Simulation summary

Q: What does PBEsol give for zinc blende CdTe (pressurized to 6 GPa) (remark: doubtful)?
A: The static relative permittivity is 11.
Measurements on CdTe (F-43m) at ambient pressure find a static permittivity of 10.39 (microwave measurement at 15.95 GHz).

Task: estimate the PBEsol result for Y2ScInN4 [R-3m, No. 166].
Answer: static relative permittivity 52

Q: What does PBEsol give for AlScIn2N4 [R-3m, No. 166]?
A: The static relative permittivity is 38.

Task: estimate the PBEsol result for CdMg2S3 [I-4m2, No. 119].
Answer: static relative permittivity 7

Task: estimate the PBEsol result for InScN2 [P-4m2, No. 115].
Answer: static relative permittivity 12

Q: What does PBEsol give for AgPN2 [I-42d, No. 122]?
A: The static relative permittivity is 12.

Q: What does PBEsol give for ScGa2AlN4 [P-4m2, No. 115]?
A: The static relative permittivity is 11.

Q: What does PBEsol give for Al4As3Sb [I-42m, No. 121] (remark: doubtful)?
A: The static relative permittivity is 12.

Q: What does PBEsol give for Mg3CdTe4 [Cm]?
A: The static relative permittivity is 9.

Task: estimate the PBEsol result for MgZnSe2 [P3m1, No. 156].
Answer: static relative permittivity 9

Task: estimate the LDA result for antifluorite Rb2S (pressurized to 8 GPa).
Answer: static relative permittivity 5

Q: What does PBEsol give for LuNbO4 [I41/amd, No. 141]?
A: The static relative permittivity is 15.
In experiments on LuNbO4 (C2/c), the static permittivity is 17.4 (ceramic, microwave frequency (GHz)).

Q: What does PBEsol give for ScAlN2 [P-4m2] (on the lattice of GaAlN2)?
A: The static relative permittivity is 10.

Task: estimate the PBEsol result for ZnSiN2 [P3m1, No. 156] (remark: doubtful).
Answer: static relative permittivity 11

Q: What does PBEsol give for Mg2HgSSe2 [I-4m2] (remark: doubtful)?
A: The static relative permittivity is 11.

Task: estimate the PBEsol result for WZ InP (remark: doubtful).
Answer: static relative permittivity 14
Experimentally, InP (zincblende, F-43m) has a static permittivity of 12.4 (298 K).